Mg₂P₂Se₆ (space group No. 12) was studied in r2SCAN+rVV10 (remark: without LO-TO splitting), where its maximum zone-center phonon frequency (no LO-TO splitting) equals 497 1/cm.
Y₂As₄O₉ (space group No. 2) was studied in r2SCAN, where its root-mean-square displacement of Y along one axis at 0 K equals 0.038 Å, its root-mean-square displacement of As along one axis at 0 K equals 0.041 Å and its root-mean-square displacement of O along one axis at 0 K equals 0.063 Å.
Within r2SCAN+U, BaFeIrO₆ (space group No. 149) is found to have an electronic density of states N(EF) with SO coupling of 0.16 per eV per atom.
Within HSE06, ErHCl (space group R-3m) is found to have a Seebeck coefficient Sa of the undoped material at room temperature of -21 uV/K, a Seebeck coefficient Sa of the undoped material at 600 K of -29 uV/K, a Seebeck coefficient Sa of the undoped material at 900 K of -32 uV/K, an intrinsic c-axis thermopower at room temperature of -51 uV/K, an intrinsic c-axis thermopower at 600 K of -89 uV/K and an intrinsic c-axis thermopower at 900 K of -112 uV/K.
HoRu₃B₂ (space group No. 191) was studied in r2SCAN, where its phonon energy at which the cumulative resistivity at 77 K reaches 50% of its total equals 8.0 meV.
Within r2SCAN+rVV10, CdSe (space group No. 136) (remark: has imaginary modes; without LO-TO splitting) is found to have a maximum zone-center phonon frequency (no LO-TO splitting) of 197 1/cm.
Within HSE06, Ti₂Pt₂InSb (space group No. 122) is found to have an electronic contribution to the dielectric constant of 17.5, an index of refraction of 4.18, a birefringence δ of 0.003, a sub-bandgap reflectance of 0.377 and a high-frequency polarizability α∞ of 24.0 Å³ per formula unit.
Within r2SCAN + spin-orbit coupling, holes in the valence band of RbCdZrF₇ (space group No. 63) (remark: The holes are so heavy that they may hop rather than move in bands, which the calculation assumes) is found to have a 600 K Seebeck coefficient when doped to 1e+18 carriers per cubic centimeter of 811 uV/K, a 600 K Seebeck coefficient when doped to 1e+19 carriers per cubic centimeter of 613 uV/K, a 600 K Seebeck coefficient when doped to 1e+20 carriers per cubic centimeter of 414 uV/K and a 600 K Seebeck coefficient when doped to 1e+21 carriers per cubic centimeter of 210 uV/K.
BaAl₂SnS₆ (space group No. 15) was studied in r2SCAN+rVV10, where its vibrational free energy at 50 K equals 42 meV/atom, its vibrational free energy at 100 K equals 39 meV/atom, its vibrational free energy at 200 K equals 24 meV/atom, its vibrational free energy at 298 K equals -1 meV/atom, its vibrational free energy at 600 K equals -119 meV/atom and its vibrational free energy at 1000 K equals -333 meV/atom.
Within HSE06 + spin-orbit coupling, BaIrP (space group No. 198) is found to have a 300 K intrinsic carrier concentration of 1.2e+21 cm⁻³, a 600 K intrinsic carrier concentration of 1.2e+21 cm⁻³ and a 900 K intrinsic carrier concentration of 1.2e+21 cm⁻³.
beta-MoGe₂ was studied in r2SCAN, where its ZPE-induced relative change in equilibrium volume equals 0.41 % of volume, its equilibrium volume at room temperature equals 15.19 A^3/atom, its ρ(300 K) equals 8.79 g/cm³, its static bulk modulus B0 equals 176 GPa, its 0 K bulk modulus equals 173 GPa and its 300 K bulk modulus equals 169 GPa. As measured, MoGe2 (I4/mmm) has a density of 8.91 g/cm³ (β, MoSi2 type, calculated from X-ray cell). As measured, MoGe2 (Pnma) has a volume of 15.65 Å³/atom (diffraction).
Within r2SCAN, SrCa2SbN (space group P4/mmm) is found to have a 298 K rms displacement ⟨u_c²⟩^(1/2) of strontium atoms of 0.075 Å, a u_rms,⊥c(Sr, 298 K) of 0.101 Å, a 298 K rms displacement ⟨u_c²⟩^(1/2) of calcium atoms of 0.119 Å, a u_rms,⊥c(Ca, 298 K) of 0.103 Å, a 298 K rms displacement ⟨u_c²⟩^(1/2) of antimony atoms of 0.107 Å and a u_rms,⊥c(Sb, 298 K) of 0.089 Å.